DFT results

Formula, Space group, System, Theory, Mean atomic volume [Å³/atom], experimental value
Mn3 O7 P1, "R3m, no. 160", -, MACE-MPA-0 (machine-learned potential), 12.3, -
ilmenite NiTiO3, -, +1.2% biaxial strain in the (0001) plane, rigid-ion Morse (force field), 10.6, unstrained NiTiO3 (R-3): volume = 10.11 Å³/atom (diffraction)
VW3Ge2Si6, Cm, -, PET-MAD-S 1.6 (machine-learned potential), 13.6, -
Ta3Mn2Ga6, Pmmn, -, PBE, 15.4, -
Ge1 Si2 Sn3, "P3m1, no. 156", -, SevenNet-l3i5 (machine-learned potential), 28.3, -
quartz (SiO2), "P3_221, no. 154", +1.2% biaxial strain in the (0001) plane, Tersoff (force field), 13.9, unstrained SiO2 (P3221): volume = 12.55 Å³/atom (diffraction)
Ge1 Hf1 O8 Si2, "Imm2, no. 44", at 5 GPa, PBEsol, 9.4, -
C1 N1 Nb1 Ta1, "Pm, no. 6", -, r2SCAN, 13.6, -